DFT results

ordered Hf₀.₅Ti₀.₅Si₁.₅Ge₀.₅ [Cm] by GGA-PBEsol → density of states N(E) averaged over approximately E_F ± 0.4 eV 0.304 states/eV per atom
ZrSn₃Se₈ [P3̄m1] by PET-OMat-S+D3(BJ) (machine-learned potential) → min. optical phonon freq. at Γ (imag. as negative) 42.02 cm^-1
In₃PAs₂ [Imm2], neutral indium vacancy (next to 3 As and 1 P), supercell of 30 atoms by GGA-PBEsol → calculated HOMO-LUMO gap 0.000 eV
Zr₂Ag [I4/mmm], (001) surface plane, 17.9 Å thick film by PW91 → vacuum work function 3.88 eV
PtTe2 [P-3m1], (10-10) surface, 3.5 Å film by PET-MAD-S 1.6 (machine-learned potential) → surface energy per unit area 0.34 J m-2
ordered Ga₀.₂Al₀.₈Sb [Imm2] by r²SCAN → calculated bandgap 1.25 eV [measured: Ga0.2Al0.8Sb (alloy, F-43m): band gap 1.49 eV (300 K, cast ingot, p-type 8.6e17 to 2.8e18 cm-3, optical)]
Sn₂CGe [R3m], niobium atom occupying a tin lattice site (3-fold site), 1/14 substitution by PET-OMAD-S (machine-learned potential) → substitutional energy 0.06 eV
In3GaTeSe3 [P3m1] by HSE06@PBE → calculated max. energy gap near E_F 0.877 eV, calculated HOMO-LUMO gap 0.877 eV
cubic CsO₄Cl, (001) surface plane, 16.2 Å thick film by PBE0@PBE → calculated bandgap 8.08 eV
willemite-II trisilicon tetranitride, neutral nitrogen vacancy, in the nitrogen-rich limit, using a cell of 28 atoms by DFT-LDA (remark: doubtful: it includes the strain energy of another functional's geometry) → energy of formation 6.25 eV
ordered In₀.₂Ga₀.₆Al₀.₂As [Cm], neutral gallium vacancy (site 3 of 3), supercell of 30 atoms by vdW-DF-cx → largest atomic spin magnetic moment 0.203 Bohr magnetons
YSiGeTaO₈ [I4̄] by HSE06@PBE → calculated bandgap 5.42 eV
HfSiSe [Pmmn], neutral Se vacancy, under -1% of biaxial strain in the (100) plane, 24-atom cell by GGA-PBEsol → largest atomic shift in the host crystal 0.060 angstrom
ZrTaC₂ [P4/mmm], (110) surface plane, 6.9 Å thick film by GGA-PBE → density of states N(E) averaged over approximately E_F ± 0.2 eV 0.288 states/eV per atom
ZrSiC₂ [P3m1], neutral silicon-on-zirconium antisite defect (site 3 of 3), supercell of 36 atoms by GGA-PBEsol → average nearest-neighbor outward relaxation at the defect site -0.212 angstrom, largest atomic shift in the host crystal 0.261 angstrom
AlGaS₃ [R3c] by HSE → calculated bandgap 2.43 eV
InH₃O₃ [P6₃/m] by SevenNet-l3i5+D3(BJ) (machine-learned potential) → volume per atom 9.4 Å³ per atom
CoPd [Pmmn] by GGA-PBEsol → a-axis length 2.637 angstrom, b 3.545 angstrom, c 5.425 angstrom, ρ 10.83 g/cc, avg. NN distance r_NN 2.499 angstrom, smallest interatomic separation 2.488 angstrom
ordered BiBr₀.₅I₂.₅ [Cm] by PBE+D3(BJ) → calculated direct gap E_g,dir 2.216 eV
IrSbTe [Pca2₁], (010) surface plane, 12.8 Å thick film by GGA-PBE → IP 4.86 eV
Ti2SiTe6 [C2/m], (010) surface, 5.4 Å film by GGA-PBE → avg. NN distance r_NN 2.645 angstrom, slab thickness between the outermost nuclei 4.848 angstrom, smallest interatomic separation 2.525 angstrom
Pb₄SnSe₅ [R3̄m] by PET-OMAD-S (machine-learned potential) → volume per atom 28.0 Å³ per atom
MgZnSSe [R3m], (11-20) surface, 6.0 Å film by WC → calculated direct gap E_g,dir 2.520 eV
Cd₂ZnS₃ [P3m1], (112̄0) surface plane, 4.1 Å thick film by GGA-PBEsol → electron affinity 3.84 eV
cadmium orthostannate, (010) slab, t ≈ 10 Å, outermost Cd atoms replaced with Mg by HSE06@PBE → calculated direct gap E_g,dir 2.714 eV
Co [Fm-3m] by GGA-PBE → density of states N(E) averaged over approximately E_F ± 0.4 eV 1.092 states/eV per atom, spin polarisation of the electronic states near the Fermi level -73.21 %, largest atomic spin magnetic moment 1.732 Bohr magnetons, intraband plasma frequency ω_p (isotropic average) 7.558 eV, direction-averaged ρλ 4.586 10⁻¹⁶ Ω m² [measured: Co (P63/mmc): plasma energy 3.97 eV (Drude fit by eye to infrared optical constants), product of resistivity and mean free path 12.2 10⁻¹⁶ Ω m² (film, by Fuchs' model, Fuchs-Sondheimer fit of resistivity against thickness); Co (cubic close-packed (fcc), nanocrystalline, Fm-3m): ordered moment 1.8 μB (film, 21.6 nm, for Co, 300 K, SQUID magnetometry)]
Pt₃Zn₃Ge₂ [Pm], magnesium atom occupying a zinc lattice site (next to 5 Pt and 1 Zn), 1/12 substitution by MACE-MPA-0 (machine-learned potential) (remark: doubtful: it relaxed to a cell whose proportions differ from the given one's by over 8%) → substitutional energy -0.54 eV
BaZnAsF [P4/nmm], neutral zinc vacancy, supercell of 32 atoms by r²SCAN (remark: doubtful: the moment doesn't fit the electron count, so bands are partly filled on this k-mesh) → total spin magnetic moment of the cell 0.667 Bohr magnetons, largest atomic spin magnetic moment 0.083 Bohr magnetons
OsRu₃P₈ [C2/m] by GLLB-SC → CBM effective mass 0.62 m₀
Ga₂AlAs₃ [Cm], (010) surface plane, 12.1 Å thick film by MACE-MPA-0 (machine-learned potential) → surface energy per unit area 0.62 J m-2
Fe₄Co [C2/m], (100) surface plane, 10.5 Å thick film by PET-OMat-S (machine-learned potential) → surface energy per unit area 2.58 J m-2
Co₂Ni [P3̄m1], (0001) surface plane, 12.0 Å thick film by GGA-PBEsol → density of states N(E) averaged over approximately E_F ± 0.2 eV 1.194 states/eV per atom, spin polarisation of the electronic states near the Fermi level -73.64 %, largest atomic spin magnetic moment 1.751 Bohr magnetons